First-principles data

We ran DFT-PBE on lanthanum orthoniobate [P-4m2, no. 115] and found that its theoretical band gap is 1.4 eV. As measured, LaNbO4 (C2/c) has an optical gap of 4.35 eV (from a fit that allows for excitons, at an unstated temperature, by diffuse reflectance, on a powder).

When K3Cl2I [P-6m2] is calculated with GW (G₀W₀@LDA), the theoretical band gap is 5.6 eV.

We ran DFT (r2SCAN) on AsGa4Sb3 [Cmmm, no. 65] and found that its theoretical band gap is 0.0 eV. In the lab, GaAs0.25Sb0.75 (alloy, F-43m) shows a band gap of 0.68 eV (polycrystal, 300 K, optical).

When sodium phosphate dibasic [P21, no. 4] (ε_[010] = +0.5%, uniaxial) is calculated with DFT (r2SCAN), the theoretical band gap is 5.7 eV.